With r²SCAN, we obtain for ZnS (zinc sulphide) (P3m1, no. 156) a shear modulus of 35.7 GPa, a Young's modulus of 92.9 GPa, a Poisson ratio of 0.30, a density of 4.13 g/cm³, a hydrostatic bulk modulus of 78.5 GPa and a universal anisotropy index of 0.24. Measurements on ZnS (F-43m) find a Young's modulus of 74 GPa (polycrystal, CVD, treated at high temperature and pressure) and a Poisson's ratio of 0.32 (295 K, Voigt-Reuss-Hill average of measured elastic constants). Measurements on ZnS (wurtzite, P63mc) find a density of 4 g/cm³. Measurements on ZnS (zincblende, F-43m) find a bulk modulus of 75 GPa. Measurements on ZnS (β, F-43m) find a shear modulus of 31.8 GPa (polycrystal).